DFT results

Sc3O4 [P321] by DFT (r2SCAN) → calculated band gap Eg 0.00 eV
dibarium ferrite [P1] by DFT (r2SCAN) → highest magnetic moment on any atom 3.74 Bohr magnetons, μ_0M_s 0.00 T, energy of the lowest non-ferromagnetic order relative to the ferromagnetic state -305 meV per magnetic atom [experiment: BaFeO2.5 (monoclinic vacancy-ordered perovskite, P21/c): ordered moment = 4.2 μB (for Fe, 300 K, neutron powder diffraction)]
Ru2IrO6 [P4_2/mnm] by DFT (r2SCAN) → shear modulus 110 GPa, tensile modulus 290 GPa
Ba2La2NiAs4 [Fd-3m] by DFT (r2SCAN) → atomic volume 31.2 A^3/atom
LiBe4As3 [R3m] by DFT (r2SCAN) → calculated band gap Eg 0.62 eV
LiVCo2 [Fm-3m] by DFT-PBEsol → heat of formation -0.03 eV atom⁻¹
CrC3O6 [C2/c] by r²SCAN+U+rVV10 → volumetric mass density 2.32 g/cm^3, decomposition energy ΔEd (compound minus competing phases) 94 meV atom⁻¹
Ca5VP4 [Cm] by DFT (r2SCAN) → heat of formation -1.20 eV atom⁻¹
CsCe(BO3)(CO3) [Cc] by r²SCAN+rVV10 → heat of formation -2.56 eV atom⁻¹
dichromium tritelluride [P-31c] by DFT (r2SCAN) → atomic volume 25.7 A^3/atom [experiment: volume = 24.27 Å³/atom (diffraction)]
ZnSc2S4 [Pnma] by G0W0 from r²SCAN (with r²SCAN's spin-orbit coupling added) → calculated direct bandgap Eg,dir (G0W0 with SOC) 3.16 eV, calculated Eg,dir − Eg (G0W0+SOC) 0.00 eV
NiAl3O5 [Pmmm] by r²SCAN+U → highest magnetic moment on any atom 0.97 Bohr magnetons, μ_0M_s 0.00 T, energy of the lowest non-ferromagnetic order relative to the ferromagnetic state -7 meV per magnetic atom
YCu3AlTc3O12 [R-3] by r²SCAN+U → heat of formation -1.95 eV atom⁻¹
KWO3 [Pm-3m], (110) surface by DFT (r2SCAN) → work function φ 3.55 eV
FeScAl2N4 [Pc] by DFT (r2SCAN) → volumetric mass density 3.78 g/cm^3, atomization energy per atom 5.63 eV atom⁻¹
spinel magnesium scandium selenide [Fd-3m] by an optimally tuned hybrid with spin-orbit coupling → calculated band gap Eg 2.49 eV [experiment: band gap = 2.3 eV (powder, optical absorption)]